Simulation summary

| Crystal | Space group | Case | lab value | Functional | Remark | Highest optical phonon frequency at Γ [1/cm] |
|---|---|---|---|---|---|---|
| Ca$_2$CdO$_3$ | P-3m1 | at the lattice parameters of Ca$_2$MgO$_3$ | - | r2SCAN+D4 | without LO-TO splitting | 572 |
| tetragonal AgInS$_2$ | - | +1.5% shear, axes [100] and [001] | - | B3LYP | without LO-TO splitting | 315 |
| Cu4Sn | I4/m | +1.6% biaxial strain in the (001) plane | - | DFT-PBEsol | without LO-TO splitting | 201 |
| Sc$_2$CuAl | Amm2 | - | - | DFT-PBEsol | without LO-TO splitting | 331 |
| AgSnBi | F-43m | - | - | DFT-PBEsol | without LO-TO splitting | 109 |
| SO$_2$ | Aea2 | 2 GPa | SO2 (Aea2) at ambient pressure: highest zone-centre phonon = 1322 cm⁻¹ (infrared absorption) | rev-vdW-DF2 | without LO-TO splitting | 1225 |
| Ti$_2$Pd$_2$Zn$_2$InAl | P-4m2 | - | - | PET-OMat-S (machine-learned potential) | without LO-TO splitting | 278 |
| TiIrCu | I4mm | - | - | DFT-PBEsol | without LO-TO splitting | 264 |
| BeCu$_2$SnS$_4$ | I-42m | - | - | DFT-PBEsol | without LO-TO splitting | 563 |
| Ru$_2$NiAl$_3$ | P-3m1 | - | - | hybrid DFT (HSE06) | without LO-TO splitting | 361 |
| Zr$_6$ScGa$_2$N$_3$ | C2/m | - | - | DFT-PBEsol | without LO-TO splitting | 540 |
| CaAc$_2$O$_4$ | I4/mmm | - | - | MACE-MPA-0 (machine-learned potential) | without LO-TO splitting | 632 |